First-principles data

* VMoGe4 [P21/m]: GGA-PBE closest atom–atom distance 2.530 Å
* zincblende BP: PBEsol+D3 atomic volume 11.7 Å³/atom; vs experiment: volume = 11.77 Å³/atom (diffraction)
* Al2Ga2N3As [P3m1, trigonal], neutral v_{Ga} (next to 1 N), 32 atoms per supercell: GGA-PBE density of electronic states g(E) within roughly 0.4 eV on either side of the Fermi level 0.100 states/eV per atom
* hafnium tin oxide (HfSnO4) [Cmmm, orthorhombic]: SevenNet-l3i5 (machine-learned potential) heat of formation -2.59 eV per atom
* rubidium gold oxide (Rb3AuO2) [R-3c, rhombohedral], Cd_{Au}, substituted fraction x = 1/4: GGA-PBE (remark: doubtful: the moment doesn't fit the electron count, so bands are partly filled on this k-mesh) net spin magnetisation per cell 0.585 Bohr magnetons, highest spin moment of any atom 0.083 Bohr magnetons
* ZrHfBr7Cl [P1, triclinic]: rVV10 (remark: doubtful) CBM effective mass 4.72 m_0
* NbW3S4Se4 [Pm], neutral Se-on-W antisite (next to 2 S and 4 Se), 24-atom cell, from the pure elements: DFT-LDA (remark: doubtful: it includes the strain energy of another functional's geometry) E_form 5.19 eV
* ordered Ge0.25Si0.75 [R3m, rhombohedral], P_{Ge}, substituted fraction x = 1/7: GGA-PBEsol (remark: doubtful: the k-points may have missed a band edge, or a crossing of bands) theoretical largest eigenvalue gap in the neighborhood of the Fermi level 0.466 eV, theoretical E_LUMO − E_HOMO 0.000 eV
* GaAl5N4As2 [P31m, trigonal]: PET-OMat-S (machine-learned potential) atomic volume 14.4 Å³/atom
* BiSbSeTe2 [R3m], sheet, 2 layers: PBE+D3(BJ) cleavage energy 0.45 J m⁻²
* bcc In(111) slab, 9.9 Å thick film: PBE+D3(BJ) (remark: doubtful) density of electronic states g(E) within roughly 0.2 eV on either side of the Fermi level 0.374 states/eV per atom
* delafossite CuInO2 [R-3m]: PET-OMat-S+D3(BJ) (machine-learned potential) atomic volume 13.9 Å³/atom; vs experiment: volume = 13.60 Å³/atom (diffraction)